Computed values

- Fe4Sb5O13 (No. 2): r²SCAN (remark: not the ground state) ρ 5.385 g/cc, mean NN distance 1.959 Å, a 9.266 Å, unit-cell edge length b 9.276 Å, c-axis length 9.420 Å, Sb-site bond length averaged over the 3 nearest neighbours 1.976 Å
- Nb2CoNi2Si4 (P3m1): HSE D(E) averaged from about 0.2 eV below to about 0.2 eV above EF 0.294 states/eV per atom
- AgPd2Mg (No. 216): EAM (force field) (remark: doubtful: the cell is unstable against strain in DFT) Voigt–Reuss–Hill shear modulus 19.99 GPa, E_Hill 56.80 GPa, Poisson's ratio (Voigt–Reuss–Hill average) 0.421
- ordered Ga0.2Al0.8P0.4Sb0.5As0.1 (No. 5), +2% (001) biaxial strain: M06 calculated energy gap 1.77 eV
- AlCdAgTe3 (No. 8), biaxially strained by +1.6% in the (001) plane, cell otherwise fixed: DFT-LDA (remark: doubtful: the gap is so narrow that the bands may be inverted) harmonic average of the effective mass of holes over crystal directions 0.666 m_0
- BiIn4Te3 (No. 139): PET-MAD-S 1.6 (machine-learned potential) wavenumber of the lowest-lying optical phonon at the Brillouin zone centre (negative if imaginary) 26.22 1/cm
- 1T-NbS2: r²SCAN+D3(BJ) a 3.370 Å, c-axis length 5.883 Å, ρ 4.508 g/cc, mean NN distance 2.473 Å, minimum first-shell distance around S 2.473 Å, maximum first-shell S–neighbour separation r_max 2.473 Å; vs experimental value: NbS2 (P-3m1): a = 3.42, c = 5.938 Å (film, 293 K, synchrotron powder XRD); NbS2 (phase not stated): density 4.6 g/cm³
- inverse perovskite AlYb3C: SevenNet-0 (machine-learned potential) Voigt–Reuss–Hill shear modulus 19.36 GPa, E_Hill 48.87 GPa, single-crystal elastic constant C11 70.68 GPa, single-crystal elastic constant C12 16.07 GPa, single-crystal elastic constant C44 15.33 GPa, Poisson's ratio (Voigt–Reuss–Hill average) 0.262
- akimotoite (MgSiO3) (R-3), +1.5% biaxial strain in the (11-20) plane: PET-OMAD-S+D3(BJ) (machine-learned potential) energy relative to the unstrained structure 4.927 meV per atom, mean in-plane normal stress in the tension-positive convention 5.886 GPa
- SnPb7S8 (No. 225): evGW@r²SCAN (remark: doubtful: the gap is so narrow that the bands may be crossed or inverted) calculated min. direct gap 0.089 eV
- AuS2Cl (No. 20), constrained to the AuS2Br lattice: HSE06+D3 mean NN distance 2.166 Å, Cl-site bond length averaged over the 2 nearest neighbours 2.490 Å
- Na4SrCS (P-6m2): GGA-PBEsol D(E) averaged from about 0.2 eV below to about 0.2 eV above EF 0.236 states/eV per atom